Simulation summary

CoAgGe2 (space group Pmn21) was studied in PBE, where its electronic DOS in a window of about ±0.2 eV centered on the Fermi energy equals 0.534 states/eV per atom.
Within PET-OMat-S (machine-learned potential), B19 WIr is found to have a V/N of 15 A^3/atom. Experimentally, it has a volume of 14.78 Å³/atom (diffraction).
Within r2SCAN, magnesium germanium nitride (MgGeN₂) (space group P3m1) is found to have a computed lowest direct bandgap of 0.645 eV. As measured, MgGeN2 (Pna21) has a band gap of 4.28 eV (film, optical transmittance).
AgCuAu (space group I4mm) was studied in LAK, where its electronic DOS in a window of about ±0.2 eV centered on the Fermi energy equals 0.272 states/eV per atom.
zinc-blende aluminium arsenide (space group F-43m) (+2.25% biaxial strain in the (001) plane, other dimensions held) was studied in r2SCAN, where its ΔE vs. the undeformed cell equals 11.81 meV atom⁻¹ and its average in-plane stress (tensile positive) equals 3.554 GPa.
anatase titanium(IV) oxide (-2% biaxial strain in the (100) plane) was studied in PBEsol, where its electron effective mass equals 0.54 mₑ. Measurements on unstrained TiO2 (anatase, I41/amd) find an electron mass of 1 m_e (approximate).
Within vdW-DF-cx, MgZn₂O₃ (space group P3m1) (+1.5% biaxial strain in the (0001) plane) is found to have a V/N of 12 A^3/atom.
Within PBE, Cd₂MgS₂Se (space group P3m1) is found to have a computed lowest direct bandgap of 1.035 eV.
Within MACE-MPA-0 (machine-learned potential), InGaAlP₃ (space group Imm2) is found to have a compression modulus of 83 GPa.
cadmium dichloride (CdCl₂) (space group R-3m) was studied in rev-vdW-DF2, where its compression modulus equals 22 GPa.
W₄MoN₅ (space group P-6m2) was studied in MACE-MPA-0 (machine-learned potential), where its compression modulus equals 476 GPa.
LiCdF₃ (space group Pm-3m) was studied in LDA (VWN) (remark: doubtful), where its harmonic average of the effective mass of holes over crystal directions equals 1.005 mₑ.
Hf2ZrSnO8 (space group I-42m) was studied in PW91, where its computed lowest direct bandgap equals 3.949 eV.
Within PBE+U, K₂V₂O₃F₂ (space group C2/m) is found to have a V/N of 19 A^3/atom.
Within PBEsol, NaMnF3 (space group Pm-3m) (remark: not the ground state) is found to have a net spin moment of 1.0 μB/atom.
h-boron nitride (-2.4% uniaxial strain along [1-100]) was studied in rVV10, where its strain averaged over the two transverse directions equals 0.200 %.